Computed values

CsYbSe2 (P63/mmc) was studied in HSE06 hybrid DFT (remark: 4f levels left out), where its theoretical minimum direct energy gap equals 3.413 eV and its hole effective mass (harmonic mean over directions) equals 0.528 m_e.
Hg$_{2}$SiSe$_{4}$ (I-42m) (constrained to the Hg$_{2}$SiS$_{4}$ lattice) was studied in HSE06 hybrid DFT, where its theoretical band gap equals 1.87 eV.
In$_{7}$GaAs$_{4}$P$_{4}$ (Pm) was studied in HSE06 hybrid DFT, where its theoretical minimum direct energy gap equals 0.829 eV.
AlNbO$_{4}$ (P2$_{1}$2$_{1}$2) (-0.5% equibiaxial strain in (100)) was studied in optPBE-vdW, where its theoretical band gap equals 2.27 eV.
Within MACE-MPA-0 (machine-learned potential), VNi (P4/mmm) (-0.5% strain applied along the [001] axis) is found to have a strain energy E$_{s}$ of 0.242 meV atom⁻¹ and a uniaxial stress σ (positive in tension) of -1.286 GPa.
Within DFT (PBEsol), Nb$_{4}$Mn$_{3}$Fe (Pmmm) (+0.8% equibiaxial strain in (010)) is found to have a DOS within ~0.2 eV of E$_{F}$ of 0.638 states/eV per atom, a spin polarisation of the electronic states near the Fermi level of 43.01 %, a maximum atom-resolved spin moment of 0.839 μ_B, a strain energy E$_{s}$ of 1.601 meV atom⁻¹ and a mean in-plane normal stress in the tension-positive convention of 2.549 GPa.
Within CHGNet 0.3.0 (machine-learned potential), Ti2PtCuAl2 (P-6m2) (-1.6% uniaxial strain along [1-100]) is found to have a volume per atom of 15.1 A^3/atom.
Within HSE06 hybrid DFT, MgAgScSe$_{3}$ (Cm) (constrained to the MgAgGaSe$_{3}$ lattice) (remark: doubtful) is found to have an electron band mass of 1.61 m_e.
In$_{7}$P$_{5}$As$_{2}$ (I-4m2) was studied in r2SCAN meta-GGA, where its hole effective mass (harmonic mean over directions) equals 0.137 m_e.
Mn$_{5}$Co$_{6}$Ge (Immm) (-2% strain applied along the [001] axis) was studied in r2SCAN meta-GGA, where its volume per atom equals 11.4 A^3/atom.
Within HSE06 hybrid DFT, BeCdSe$_{2}$ (I-42d) is found to have a volume per atom of 22.1 A^3/atom.
Within r2SCAN meta-GGA, V$_{2}$Se$_{3}$ (P-31c) is found to have a formation enthalpy of -0.97 eV per atom.
ordered Mg$_{0.2}$Cd$_{0.8}$O (I4/m) was studied in MACE-MPA-0 (machine-learned potential), where its polycrystalline shear modulus in the Voigt-Reuss-Hill approximation equals 48.89 GPa, its Hill-averaged Young's modulus equals 129.7 GPa, its C11 equals 182.3 GPa, its C12 equals 93.56 GPa, its C13 equals 95.58 GPa and its C33 equals 189.8 GPa.
CsZn2I5 (C2) was studied in DFT (PBEsol), where its polycrystalline shear modulus in the Voigt-Reuss-Hill approximation equals 4.21 GPa, its Hill-averaged Young's modulus equals 10.74 GPa, its Poisson's ratio ν$_{H}$ in the Hill approximation equals 0.277, its longitudinal wave speed c$_{L}$ in a polycrystal equals 1.711 km s⁻¹ and its polycrystalline shear wave velocity equals 0.951 km s⁻¹.
ZrTaRu$_{2}$ (P4/mmm) (+2.4% strain applied along the [100] axis) was studied in DFT (PBEsol), where its DOS within ~0.2 eV of E$_{F}$ equals 0.917 states/eV per atom, its average Fermi velocity equals 3.039 10⁵ m/s and its uniaxial stress σ (positive in tension) equals 2.490 GPa.
YGa3 (Pm-3m) was studied in r2SCAN meta-GGA, where its DOS within ~0.2 eV of E$_{F}$ equals 0.384 states/eV per atom and its average Fermi velocity equals 8.062 10⁵ m/s.
Within rev-vdW-DF2, SnZnSSe (P3m1) (+3% biaxial strain in the (0001) plane, other dimensions held) is found to have an electron band mass of 0.13 m_e.
Mg$_{2}$Hg$_{2}$ZnSe$_{5}$ (I-4m2) was studied in HSE06 hybrid DFT, where its theoretical minimum direct energy gap equals 1.331 eV.
ZnO was studied in TPSSh, where its theoretical band gap equals 1.72 eV. When ZnO (P63mc) is measured, the band gap is 3.37 eV (powder, 10 K, photoluminescence).
Within DFT (PBEsol), Hf4AlC3 (P63/mmc) (-1% biaxial strain in the (11-20) plane) is found to have a volume per atom of 14.2 A^3/atom.
NpP (Pm-3m) was studied in DFT (PBEsol) (remark: without LO-TO splitting), where its highest optical phonon frequency at Γ equals 218 1/cm.
Cs2RhCl2Br4 (No. 139) was studied in DFT (PBEsol), where its volume per atom equals 30.8 A^3/atom.
Cs2KRbS6 (Cm) was studied in DFT (PBEsol), where its formation enthalpy equals -0.86 eV per atom.
K$_{2}$CdSiS$_{4}$ (I-42m) was studied in DFT (PBEsol), where its theoretical density equals 2.628 g/cm³, its average nearest-neighbor distance equals 2.413 angstrom, its unit-cell parameter a equals 5.523 angstrom, its cell parameter along the c axis equals 14.38 angstrom and its average nearest-neighbor distance at the 4-coordinate K site equals 3.015 angstrom.
LaNiRuAl$_{2}$ (P4/nmm) was studied in PET-OMat-S (machine-learned potential), where its volume per atom equals 18.4 A^3/atom.
Within DFT (PBEsol), MgPb$_{2}$ZnTe$_{4}$ (Pmm2) (remark: doubtful) is found to have an ε$_{s}$ of 13.2.
Within optB88-vdW, Zr$_{2}$TiS$_{6}$ (P-31c) is found to have a hole effective mass (harmonic mean over directions) of 0.676 m_e.
Within r2SCAN meta-GGA, AgSb$_{2}$PSe$_{2}$ (I-4m2) is found to have a volume per atom of 26.7 A^3/atom.
NiTaF6 (C2/m) was studied in r2SCAN+rVV10, where its volume per atom equals 13.4 A^3/atom.
V2WMo2 (R-3m) was studied in r2SCAN+rVV10, where its DOS within ~0.2 eV of E$_{F}$ equals 0.549 states/eV per atom.
MoPt$_{3}$ (Pmmn) was studied in HSE06 hybrid DFT, where its bulk elastic modulus equals 301 GPa.
Within PET-OMAD-S+D3(BJ) (machine-learned potential), AlGa$_{3}$S$_{4}$Cl$_{4}$ (Cm) is found to have a formation enthalpy of -1.08 eV per atom.